AgCo4Cu (#129), 2 + 2 superlattice by PBEsol+DMFT => calculated bandgap 0.00 eV
IrRu3 (#194) by DFT-LDA => density of states within about 0.4 eV of the Fermi energy 0.852 states/eV per atom
AsPSnZn (#24), 1 + 1 superlattice by GLLB-SC => directionally averaged hole effective mass (harmonic mean) 0.118 mₑ
Sc4Zn2SeS (C2/m), 2 + 2 superlattice by PET-MAD-S 1.6 (machine-learned potential) => volume per atom 19.3 Å3/atom
BaCa2In2Zn2 (#166) by PET-MAD-S 1.6 (machine-learned potential) => volume per atom 29.9 Å3/atom
Co2FePd3Pt2 (#107), 1 + 1 superlattice by SOGGA => density of states within about 0.4 eV of the Fermi energy 0.982 states/eV per atom, spin polarisation of the electronic states near the Fermi level -37.18 %, maximum atom-resolved spin moment 2.961 μ_B
Cu2CdGeS4 (I-42m) by hybrid DFT (HSE06) => calculated bandgap 1.72 eV [experiment: Cu2CdGeS4 (orthorhombic wurtzite-like, Pmn21): band gap 2.05 eV (quoted from earlier experiment)]
AlCu2GaN2Sr2 (#11), 2 + 2 superlattice by DFT (PBEsol) => volume per atom 16.9 Å3/atom
Sr4CdInSi2 (Pmm2), 2 + 2 superlattice by DFT (r2SCAN) => density ρ 4.113 g/cc, mean nearest-neighbour distance 3.064 angstrom, lattice parameter a 4.490 angstrom, unit-cell parameter b 4.763 angstrom, c 23.93 angstrom, average distance d_avg from In to the 2 nearest atoms 2.773 angstrom
BaMgSi2SrZn (#6), 2 + 2 superlattice by DFT (r2SCAN) => average distance d_avg from Mg to the 4 nearest atoms 2.753 angstrom, average distance d_avg from Zn to the 4 nearest atoms 2.682 angstrom
Mg2TiVIr2Zn2 (P-4m2), 1 + 1 superlattice by hybrid DFT (HSE06) => volume per atom 14.7 Å3/atom
Ba2MgS2Se2Sr (#6), 1 + 1 superlattice by BEEF-vdW (remark: doubtful: it includes the strain energy of another functional's geometry) => enthalpy of formation -1.89 eV atom⁻¹
B2C2LiNa (#187), 2 + 2 superlattice by SevenNet-l3i5 (machine-learned potential) => isotropic shear modulus μ (Hill approximation) 102.1 GPa, E_VRH 246.5 GPa, Voigt-Reuss-Hill Poisson ratio ν_VRH 0.207, longitudinal sound speed in the polycrystalline material 10.68 km s⁻¹, transverse sound velocity vt of the polycrystalline aggregate 6.492 km s⁻¹, θD^el 1041 K
YSiGe (P6/mmm), 1 + 1 superlattice by mBEEF (remark: doubtful: it includes the strain energy of another functional's geometry) => enthalpy of formation -0.46 eV atom⁻¹
Co2FeGa2Ir2Zn (#123), 2 + 2 superlattice by DFT (r2SCAN) => net magnetization 0.67 Bohr magnetons per atom
Na2SrSe2 (P-3m1) by DFT (r2SCAN) => directionally averaged hole effective mass (harmonic mean) 0.757 mₑ
CoFeGaGe (#129), 1 + 1 superlattice by DFT (PBEsol) => density of states within about 0.4 eV of the Fermi energy 0.594 states/eV per atom
Fe2Pt3Co (P4/mmm) by EAM (force field) => volume per atom 12.8 Å3/atom
AgInSe2 (Pmn21) by hybrid DFT (HSE06) => calculated bandgap 0.00 eV [experiment: AgInSe2 (chalcopyrite, I-42d): band gap 1.24 eV (300 K)]
Zr2PdPtCu2In2 (Pmmm), 2 + 2 superlattice by optPBE-vdW => density of states within about 0.4 eV of the Fermi energy 0.452 states/eV per atom
CoGa2MgSr (#123) by WC (remark: doubtful) => maximum atom-resolved spin moment 0.006 μ_B
BaSiGe (P2/c), 2 + 2 superlattice by DFT (PBEsol) => volume per atom 26.0 Å3/atom
AgCdP2Sc (#156) by RPA@r2SCAN => enthalpy of formation -0.59 eV atom⁻¹
FeV (#221) by RPA@PBEsol (remark: doubtful: it includes the strain energy of another functional's geometry) => enthalpy of formation -0.05 eV atom⁻¹